Simulation summary

- NaAlSe2 (Pna2_1): r²SCAN volume 26.5 Å³/atom; vs expt.: NaAlSe2 (C2/c): volume = 24.88 Å³/atom (diffraction)
- K2NaAs (P6_3/mmc): HSE volume 32.6 Å³/atom